First-principles data

1. hexagonal diamond silicon, ε_biax = +3% in the (0001) plane: DFT-LDA computed band gap E_g 0.29 eV; vs experiment: unstrained Si (4-layer polytype, P63/mmc): band gap = 1.2 eV (optical transmission)
2. CaCu5-type Ni₅Th: DFT (PBEsol) average volume per atom 13.5 A^3/atom; vs experiment: volume = 14.02 Å³/atom (diffraction)
3. Ge₂MoCrS₆, two-dimensional structure: DFT (PBE) (remark: not the ground state) average DOS within approximately ±0.2 eV of the Fermi level 0.373 states/eV per atom, spin polarization near E_F 24.14 %, largest local spin magnetic moment μ_spin 2.892 Bohr magnetons
4. ordered Hg₀.₅Zn₀.₅Se₀.₅Te₀.₅ (R3m, #160): SevenNet-l3i5 (machine-learned potential) elastic modulus C44 12.72 GPa, Poisson's ratio (Hill) 0.344, longitudinal wave velocity of the polycrystalline aggregate 2.940 km/s, transverse elastic wave velocity in the polycrystal 1.434 km/s, Debye characteristic temperature from elastic data 153.9 K